DFT results

| formula | space group | system | method | remark | computed energy band gap [eV] | measured |
|---|---|---|---|---|---|---|
| Li3LaSb2 | No. 164 | - | DFT (PBEsol) | doubtful: the gap is so narrow that the bands may be crossed or inverted | 0.1 | - |
| Sc2TiN3 | No. 164 | - | r2SCAN meta-GGA | - | 0.0 | - |
| AgZnInSe3 | Cm | - | PBEsol0 | - | 1.4 | - |
| W2Mo2STe7 | No. 156 | - | HSE06 hybrid DFT | - | 0.5 | - |
| Ba3Nb2TiO9 | No. 164 | - | HSE06 hybrid DFT | - | 0.0 | - |
| cubic double perovskite ScPb2TaO6 | - | pressure: 6 GPa | DFT (PBEsol) | - | 2.5 | - |
| tetragonal InTe | I4/mcm | +1.6% uniaxial strain along [001] | HISS | - | 0.5 | unstrained InTe (tetragonal TlSe-type, I4/mcm): band gap = 0.4 eV (77 K, scanning tunnelling spectroscopy) |
| BaSiCl6 | Fm-3m | - | HSE06 hybrid DFT | - | 4.4 | - |
| V2SnO6 | No. 162 | nonmagnetic calculation | DFT-LDA | - | 0.0 | - |
| Fr2TeCl6 | Fm-3m | - | LAK | - | 2.9 | - |
| FeZn2 | No. 139 | parallel spin alignment | DFT-LDA | - | 0.0 | - |
| Nb6AlSn | No. 200 | - | HSE03 | - | 0.0 | - |
| Cd5ZnS3Se3 | P3m1 | -2.25% biaxial strain in the (10-10) plane | r2SCAN meta-GGA | - | 1.2 | - |
| PtCu3Al6 | No. 156 | ε_biax = +2.4% in the (0001) plane, all other strains zero | AM05 | - | 0.0 | - |
| Y5SiSe4 | No. 87 | - | HSE06 hybrid DFT | - | 0.0 | - |
| Hg3Zn5S5Se3 | No. 156 | - | HSE12 | - | 1.0 | - |
| Zn5Te2SSe2 | No. 1 | P1 ordered phase, 67% dissimilar pairs | HSE06 hybrid DFT | - | 2.3 | - |
| GeClF3 | Cmc21 | at 3 GPa | r²SCAN+D3(BJ) | - | 5.1 | - |
| pyrite-type MgTe2 | - | - | HSE06@PBE | - | 1.7 | - |
| anti-La2O3-type Mg3N2 | - | - | HSE06 hybrid DFT | - | 2.8 | Mg3N2 (anti-bixbyite, Ia-3): band gap = 2.8 eV |
| CrRu3 | Pm-3m | +2.4% uniaxial strain along [001], other dimensions held | DFT-LDA | - | 0.0 | - |
| BaMg2Si2O7 | No. 15 | ε_biax = +4.5% in the (001) plane, all other strains zero | HSE06 hybrid DFT | - | 5.8 | - |
| Co2Ag3Ir3 | Amm2 | - | HSE03 | - | 0.0 | - |
| SrLa2RuO6 | No. 148 | - | HSE06 hybrid DFT | - | 2.2 | - |
| SrPtPb | No. 194 | - | HSE06 hybrid DFT | - | 0.0 | - |
| Sc4Mn4PbSi3 | No. 107 | alternating spin-up and spin-down (110) planes | HSE06 hybrid DFT | - | 0.0 | - |
| Ba5Sn | No. 123 | lattice parameters set to Ba5Ga values | HSEsol | - | 0.0 | - |
| InGa3AsSb3 | No. 156 | lattice parameters set to InGa3PSb3 values | DFT-LDA | - | 0.0 | - |
| CoPd4In3 | P2/m | +1.6% biaxial strain in the (001) plane | HSE06 hybrid DFT | - | 0.0 | - |
| Ba2Au4Zn3Ga | P-4m2 | - | HSE06 hybrid DFT | - | 0.0 | - |
| cubic BaTiO3 | - | - | B3LYP | - | 3.5 | band gap = 3.41 eV (thermal gap from high-temperature equilibrium conductivity (above 600 C), conductivity minimum vs PO2) |
| Nb2VW | No. 123 | - | AM05 | - | 0.0 | - |